PBEsol run on orthorhombic magnesium silicon nitride [Pna21, #33] finished: calculated bandgap = 4.25 eV; vs measured: band gap = 5.6 eV (wurtzite-type superstructure, orthorhombic, powder, X-ray absorption and emission spectroscopy)
LDA run on As1 Au1 Te2(11-20) surface [P3m1, #156], 9.4 Å thick film finished: calculated bandgap = 0.00 eV
PBE run on NaYAgIn, (110) film, about 8 Å thick, with Tl for the outermost In finished: calculated bandgap = 0.00 eV
HSE06@PBE run on GeSiO4 [I-4] finished: calculated bandgap = 6.79 eV
TPSS run on ordered ZnSe0.5Te0.5 [P3m1, #156] finished: calculated bandgap = 0.63 eV; vs measured: ZnSe0.5Te0.5 (alloy, F-43m): band gap = 2.3 eV
HSE06@PBE run on Al1 Ga1 O3(11-20) surface [R3c, #161], 4.9 Å thick film finished: calculated bandgap = 3.71 eV; vs measured: Al1 Ga1 O3 (alloy, R-3c): band gap = 6.45 eV (film, XPS energy-loss onset)
PBE run on S1 Se1 Sn1, (110) film, slab thickness ca. 8 Å, Miller indices {100} in the underlying cubic lattice, O substitution at the outermost S positions finished: calculated bandgap = 0.62 eV
r2SCAN run on ordered Sc0.5Al0.5N [P4/mmm, #123] finished: calculated bandgap = 1.15 eV